Calculated properties

With HSE, we obtain for WMo2Cr (F-43m) a calculated electronic band gap of 0.00 eV.
Calculations on SrRuIrS6 (P312) with SevenNet-l3i5 (machine-learned potential) (remark: without LO-TO splitting) yield a highest phonon wavenumber at q = 0 (without LO–TO splitting) of 359 cm-1.
Calculations on SC16 GaAs (+3% uniaxial strain parallel to [001]) with Tersoff (force field) (remark: without LO-TO splitting) yield a highest phonon wavenumber at q = 0 (without LO–TO splitting) of 385 cm-1. In the lab, unstrained GaAs (F-43m) shows a highest zone-centre phonon of 269 cm⁻¹ (far-infrared ellipsometry).
Calculations on V4W (I4/m) with GGA-PBEsol (remark: without LO-TO splitting) yield a highest phonon wavenumber at q = 0 (without LO–TO splitting) of 266 cm-1.
With r²SCAN, we obtain for In6AsSb5 (Pmm2) a formation enthalpy of -0.26 eV per atom.
With PET-OMat-S (machine-learned potential), we obtain for Al2PAs (R-3m) a bulk modulus B0 of 66 GPa.
Calculations on Zn2HfTiO6 (R3) with GGA-PBEsol yield a second-order elastic constant C13 of 135.9 GPa, a second-order elastic constant C33 of 273.7 GPa, a second-order elastic constant C44 of 74.76 GPa, a ν_VRH of 0.327, a polycrystalline longitudinal sound velocity of 6.580 km s⁻¹ and a transverse wave speed cT in a polycrystalline solid of 3.336 km s⁻¹.
Calculations on PdZn (P213) with GGA-PBEsol yield an average DOS within approximately ±0.2 eV of the Fermi level of 0.396 states/eV per atom.
With HSE, we obtain for CdHg3STe3 (Amm2) a mean atomic volume of 32.8 A^3/atom.
With PET-OMat-S (machine-learned potential), we obtain for LiNi2P2 (I4/mmm) (biaxially strained by +4.5% in the (001) plane) (remark: without LO-TO splitting) a highest phonon wavenumber at q = 0 (without LO–TO splitting) of 449 cm-1.
With GGA-PBEsol, we obtain for Ta7Al (Cmmm) a density of 15.47 g/cm3, a mean nearest-neighbour (NN) spacing of 2.806 Å, a lattice constant a of 6.545 Å, a b of 9.205 Å, a cell parameter along the c axis of 4.610 Å and an average distance from the Ta site to its first coordination shell of 2.943 Å.
Calculations on PbMgC2O6 (R-3) with LDA+U (remark: doubtful) yield a hole effective mass (harmonic mean over directions) of 2.234 m0.